DFT results

With SevenNet-0 (machine-learned potential), we obtain for ordered Sc0.75Al0.25N (P4/mmm) a volume per atom of 11 A^3/atom.

With PBE+D4, we obtain for Ga4TeSe3 (P3m1) (+1.5% uniaxial strain along [1-100]) (remark: doubtful: the gap is so narrow that the bands may be inverted) an electron effective mass of 0.07 m0.

With r2SCAN meta-GGA, we obtain for Au2CdGeO4 (P-3m1) a DOS within ~0.2 eV of EF of 0.521 states/eV per atom.

Calculations on Fe2Co2MnNi (P4/mmm) with DFT (PBE) yield a magnetic moment per atom of 2.2 μB per atom.

Calculations on gallium(III) arsenide (P6_3mc) (constrained to the InAs lattice) with DFT-LDA yield a ⟨dNN⟩ of 2.605 Å and a mean Ga-site bond distance (CN = 4) of 2.609 Å.

With PET-OMAD-S (machine-learned potential), we obtain for marcasite-type cobalt diarsenide (uniaxial strain ε = +1% along [100]) a volume per atom of 15 A^3/atom. Experimentally, unstrained CoAs2 (P21/c) has a volume of 15.42 Å³/atom (diffraction).

Calculations on ordered Ga0.5Al0.5Sb (P-4m2) with r2SCAN meta-GGA yield a volume per atom of 29 A^3/atom.

Calculations on ScZnInO4 (R3m) with r2SCAN+rVV10 yield an electron effective mass of 0.28 m0.

Calculations on TaSiC2 (P3m1) with SevenNet-l3i5 (machine-learned potential) yield a volume per atom of 12 A^3/atom.

Calculations on ordered Ta0.5Nb0.5C (R-3m) (uniaxial strain ε = +0.75% along [0001]) with MACE-MPA-0 (machine-learned potential) (remark: without LO-TO splitting) yield a highest Γ-point phonon frequency of 669 cm^-1.

With HSE06 hybrid DFT, we obtain for LaNaOS (P4/nmm) a theoretical band gap of 4.2 eV.

With SevenNet-0 (machine-learned potential), we obtain for CaPbZr2O6 (P4mm) an E − E(P4/mmm) of -52.93 meV/atom.

With DFT (PBEsol), we obtain for ordered Ga0.75Al0.25N (R-3m) a volume per atom of 9 A^3/atom.

Calculations on cubic cesium lead trifluoride with DFT-LDA yield a min. optical phonon freq. at Γ (imag. as negative) of -75.48 cm^-1.

With PET-OMat-S (machine-learned potential), we obtain for HfNb2N3 (P2/m) a min. optical phonon freq. at Γ (imag. as negative) of -152.3 cm^-1.

With DFT (PBE), we obtain for ordered Cd0.2Zn0.8O (R3m) a lattice parameter along the a axis of 3.326 Å, a lattice constant c of 41.42 Å, a calculated density of 5.698 g/cm3 and a ⟨dNN⟩ of 2.012 Å.